crystal; symmetry; system; theory; remark; result; measured
hafnium monosilicide (HfSi); Pnma, #62; (101) surface, outer planes as cut: Si/Si/HfSi/Hf at depths of 0.0/0.8/1.2/2.3 Å, axes: 6.9 × 3.8 × 5.2 Å; r2SCAN+rVV10//rev-vdW-DF2; not checked against measurements; work function 5.09 eV; -
one layer of pseudomorphic Co on Cu(100); -; -; r2SCAN+rVV10; the added element's arrangement is assumed; work function 4.82 eV; -
epitaxial Pt monolayer with the in-plane lattice constant of its Ir(111) substrate; -; -; PBEsol; the added element's arrangement is assumed; work function 5.60 eV; -
Mo(110) with 25% of its top-layer atoms replaced by Mn; -; -; r2SCAN+rVV10; the added element's arrangement is assumed; work function 4.63 eV; -
palladium silicide (Pd2Si); P-62m, #189; (20-21) surface, outer planes as cut: Pd/Pd2Si/Si/Pd at depths of 0.0/0.1/0.4/0.5 Å; RPBE//rev-vdW-DF2; not checked against measurements; work function 4.52 eV; Pd2Si (P-62m): work function 5.1 eV
RuAl; Pm-3m; (2 -1 1) surface, unreconstructed, vicinal to Al-ended (100), lowest-energy edge termination in PBEsol at midway chemical potentials, whose least coordinated atom is Al with 6 neighbours, stoichiometric; PBEsol; not checked against measurements; work function 4.30 eV; -
Co(0001) with 25% of its top-layer atoms replaced by Bi; -; -; RPBE; the added element's arrangement is assumed; work function 3.82 eV; -
rhodium silicide (RhSi); Pnma, #62; (101) surface, outer planes as cut: Si/Si/Si/Si at depths of 0.0/0.5/1.6/2.0 Å, axes: 5.6 × 3.1 × 6.4 Å; RPBE//rev-vdW-DF2; "not checked against measurements; the surface reconstructs far from this termination"; work function 4.69 eV; -
iridium monosilicide (IrSi); Pnma, #62; (001) surface, outer planes as cut: Ir/Si/Si/Ir at depths of 0.0/0.9/1.7/2.6 Å, axes: 5.6 × 3.3 × 6.3 Å; optB88-vdW//rev-vdW-DF2; not checked against measurements; work function 5.14 eV; IrSi (Pnma): work function 5.08 eV (photoemission in UHV)
nickel disilicide (NiSi2); -; (021) surface, CaF2 type, unreconstructed, vicinal of (111), intact Si-Ni-Si terrace layer, lowest-energy edge (PBEsol, midpoint μ), min. CN = 6 at Si, ΔN_Si = +1 per period vs. bulk + terraces; RPBE on rescaled PBEsol geometries; not checked against measurements; work function 4.72 eV; -
NiSi; Pnma; (100) surface, MnP-type structure, axes b < a < c, 15.3 Å slab, cut between atomic planes 0.87 Å apart, with Ni outermost on one side and Si on the other, reconstructed in a cell of 5.56 × 6.69 Å; r2SCAN; r2SCAN probably overstates the clean faces' magnetism; "work function (on the side cut with Ni outermost) 4.84 eV; work function (on the side cut with Si outermost) 4.74 eV"; -
NbSi2; P6422; (10-10) surface, outer planes as cut: Si/Nb2/Si/Si2 at depths of 0.0/0.8/1.5/2.2 Å; rev-vdW-DF2; not checked against measurements; work function 4.46 eV; NbSi2 (P6222): work function 4.18 eV (298 K)
CuAl; C2/m, #12; (110) surface, outer planes as cut: Al/Cu/Al/Al at depths of 0.0/0.4/0.8/1.3 Å, axes: 12.1 × 4.1 × 6.9 Å; rev-vdW-DF2; "not checked against measurements; the surface reconstructs far from this termination"; work function 4.53 eV; -
coherently strained 2 ML Ta overlayer on W(110); -; -; PBEsol; the added element's arrangement is assumed; work function 5.04 eV; -
dinickel silicide (Ni2Si); Pnma, #62; (111) surface, outer planes as cut: Ni/Ni/Si/Si at depths of 0.0/0.2/0.7/0.9 Å, axes: 5.0 × 3.7 × 7.0 Å; RPBE//rev-vdW-DF2; not checked against measurements; work function 4.55 eV; Ni2Si (Pnma): work function 4.94 eV
diplatinum silicide (Pt2Si); I4/mmm, #139; (101) surface, outer planes as cut: Pt/Pt/Si/Pt at depths of 0.0/1.7/2.5/3.3 Å, axes: 4.0 × 4.0 × 6.0 Å; RPBE//rev-vdW-DF2; not checked against measurements; work function 4.27 eV; Pt2Si (I4/mmm): work function 5.6 eV (approximate mid-value of reported values)
Al; Fm-3m; (335) surface, unreconstructed, vicinal to (111); LDA on rescaled PBEsol geometries; not checked against measurements; work function 4.30 eV; Al (Fm-3m): work function 4.25 eV
titanium monosilicide (TiSi); Pnma, #62; (101) surface, outer planes as cut: Ti/Ti/TiSi/Si at depths of 0.0/0.4/1.4/1.8 Å, axes: 6.5 × 3.6 × 5.0 Å; RPBE//rev-vdW-DF2; not checked against measurements; work function 3.45 eV; -
Rh2Si; Pnma, #62; (100) surface, outer planes as cut: Rh/Si/Si/Rh at depths of 0.0/0.3/0.7/1.0 Å, axes: 5.5 × 3.9 × 7.4 Å; RPBE//rev-vdW-DF2; not checked against measurements; work function 4.51 eV; -
cobalt monosilicide (CoSi); P2_13, #198; (110) surface, outer planes as cut: Si/CoSi/Co/Co at depths of 0.0/0.6/1.2/1.5 Å; optB88-vdW//rev-vdW-DF2; not checked against measurements; work function 5.16 eV; CoSi (P213): work function 4.87 eV (polycrystal)
copper dialuminide (CuAl2); I4/mcm, #140; (100) surface, outer planes as cut: Al2/Al2/Cu2/Al2 at depths of 0.0/1.1/2.1/3.0 Å, axes: 6.0 × 6.0 × 4.9 Å; optB88-vdW//rev-vdW-DF2; not checked against measurements; work function 4.51 eV; -
CoSi2; Fm-3m; (310) surface; RPBE//rev-vdW-DF2; not checked against measurements; work function 4.49 eV; CoSi2 (Fm-3m): work function 4.55 eV (polycrystal)
tungsten disilicide (WSi2); I4/mmm, #139; (213) surface, axes: 3.2 × 3.2 × 7.9 Å; RPBE//rev-vdW-DF2; not checked against measurements; work function 4.19 eV; WSi2 (I4/mmm): work function 4.7 eV (300 K)
Ru; P63/mmc; (10-10) surface, unreconstructed, terrace ending in a close pair of planes; r2SCAN+rVV10 on rescaled PBEsol geometries; not checked against measurements; work function 4.86 eV; Ru (hcp, P63/mmc): work function 5.14 eV (single crystal, (10-10) face)